Calculated properties

* FeSi-type ruthenium monosilicide (P213): DFT-PBEsol (remark: without LO-TO splitting) maximum zone-center phonon frequency (no LO-TO splitting) 447 cm-1
* sodium scandium silver chloride (NaScAg2Cl6) (R3), +0.75% biaxial strain in the (0001) plane: DFT-r2SCAN a-axis length 6.821 Å, c-axis lattice parameter 17.91 Å, mass density 3.426 g/cm³, average nearest-neighbor distance ⟨dNN⟩ 2.557 Å, d_min(Ag–first shell) 2.638 Å, maximum first-shell Ag–neighbour separation r_max 2.975 Å
* ScAl2CNO (R-3m), +3% uniaxial strain along [11-20]: r2SCAN+rVV10 calculated minimum direct band gap 0.966 eV
* Cu-Ni-Al compound CuNi2Al3 (P4/mmm): DFT-r2SCAN density of states N(E) averaged over approximately EF ± 0.2 eV 0.308 states/eV per atom, arithmetic mean of the Voigt and Reuss shear moduli 76.63 GPa, Hill-averaged Young's modulus 198.6 GPa, C11 208.2 GPa, C12 150.2 GPa, C13 132.3 GPa
* rock-salt ScP (Fm-3m): r2SCAN+D3(BJ)-ATM calculated band gap 0.0 eV; vs experimental value: band gap = 1.1 eV
* barium cadmium aluminum silicide (BaCdAl2Si) (Imm2): DFT-r2SCAN mass density 4.670 g/cm³, average nearest-neighbor distance ⟨dNN⟩ 2.805 Å, a-axis length 4.626 Å, b lattice parameter 4.668 Å, c-axis lattice parameter 10.93 Å, mean Cd-site bond distance (CN = 4) 2.746 Å
* Sb2PS2 (C2/m): r2SCAN+D3(BJ) atomic volume 23 Å3/atom
* vanadium phosphide (V3P) (Pm-3n): DFT-r2SCAN (remark: without LO-TO splitting) maximum zone-center phonon frequency (no LO-TO splitting) 346 cm-1
* scandium zinc aluminum oxide (ScZnAlO4) (R3m): DFT-r2SCAN effective mass of electrons 0.43 m0
* La-Co-Rh-Ni compound La2CoRh2Ni (C2/m), +1.6% uniaxial strain along [010], other dimensions held: DFT-PBEsol lowest zone-centre optic mode frequency (negative when imaginary) 85.56 cm-1
* Ta-Nb-W-Cu compound TaNbWCu3 (Pm): PET-OMat-S (machine-learned potential) atomic volume 15 Å3/atom
* lithium gadolinium platinum germanide (LiGdPtGe2) (I-4m2): DFT-r2SCAN density of states N(E) averaged over approximately EF ± 0.2 eV 0.334 states/eV per atom, spin polarisation in the vicinity of the Fermi level -11.42 %, arithmetic mean of the Voigt and Reuss shear moduli 56.42 GPa, Hill-averaged Young's modulus 143.6 GPa, C11 165.1 GPa, C12 57.34 GPa
* NiAs-type titanium monosulfide: PET-OMat-S (machine-learned potential) ΔEf -1.5 eV atom⁻¹; vs experimental value: formation enthalpy = -269 kJ/mol (hexagonal, 298 K)
* SbSeCl (C2/m): HSE06+D3 lowest zone-centre optic mode frequency (negative when imaginary) -40.70 cm-1
* indium gallium nitride (In3GaN4) (I-42m), +2% biaxial strain in the (001) plane: DFT-r2SCAN (001) out-of-plane strain -2.683 %
* P2Te2SeS (P-1): DFT-r2SCAN directionally averaged hole effective mass (harmonic mean) 0.941 m0, arithmetic mean of the Voigt and Reuss shear moduli 7.28 GPa, Hill-averaged Young's modulus 17.66 GPa, Poisson's ratio from the Hill-averaged bulk and shear moduli 0.213, longitudinal sound velocity vl (polycrystalline) 2.216 km s⁻¹
* gold lead chloride (AuPbCl3) (Pm), on the lattice of AgPbCl3: DFT-PBEsol (remark: without LO-TO splitting) maximum zone-center phonon frequency (no LO-TO splitting) 340 cm-1
* SrBaNI (P-6m2): DFT-r2SCAN atomic volume 29 Å3/atom
* WC-type hafnium monosulfide: mBEEF atomic volume 17 Å3/atom
* chalcopyrite zinc silicon nitride, at 15 GPa: DFT-r2SCAN a-axis length 4.351 Å, c-axis lattice parameter 8.134 Å, mass density 5.240 g/cm³, average nearest-neighbor distance ⟨dNN⟩ 1.786 Å, mean Zn-site bond distance (CN = 4) 1.989 Å
* Na2SnGeCl6 (R3): mBEEF atomic volume 31 Å3/atom
* Hf-W compound Hf2W3 (R-3m): OFR2 density of states N(E) averaged over approximately EF ± 0.2 eV 0.906 states/eV per atom
* indium aluminum phosphide (InAl2P3) (Imm2), +1.2% biaxial strain in the (001) plane: DFT-PBEsol atomic volume 22 Å3/atom
* Te2SeSO8 (Cm): DFT-HSE06 (remark: doubtful: two programs disagree under PBEsol) c-axis lattice parameter 4.550 Å
* Sc2ZnSnO6 (R3), -1% uniaxial strain along [0001]: DFT-r2SCAN low-frequency dielectric constant 16
* YGaCO (R-3m), -3% uniaxial strain along [1-100]: DFT-PBEsol atomic volume 13 Å3/atom
* Zr-Au-Ga compound ZrAuGa (P-6m2): rev-vdW-DF2 ΔEf -0.6 eV atom⁻¹
* HfZr5Rh4Cu2 (I4mm), +4.5% biaxial strain in the (110) plane: DFT-PBEsol atomic volume 17 Å3/atom
* sodium silver gold fluoride (Na2AgAuF8) (Fmmm): MS0 (remark: doubtful) directionally averaged hole effective mass (harmonic mean) 2.661 m0
* CaZrP2O8 (C2/m): MACE-MPA-0+D3(BJ) (machine-learned potential) (remark: without LO-TO splitting) maximum zone-center phonon frequency (no LO-TO splitting) 1157 cm-1
* A15 V3Au, +1.6% biaxial strain in the (110) plane: DFT-PBEsol atomic volume 14 Å3/atom; vs experimental value: unstrained V3Au (Pm-3m): volume = 15.57 Å³/atom (diffraction)
* VSeBr (P21/m), at 6 GPa: PBEsol+DMFT calculated band gap 0.0 eV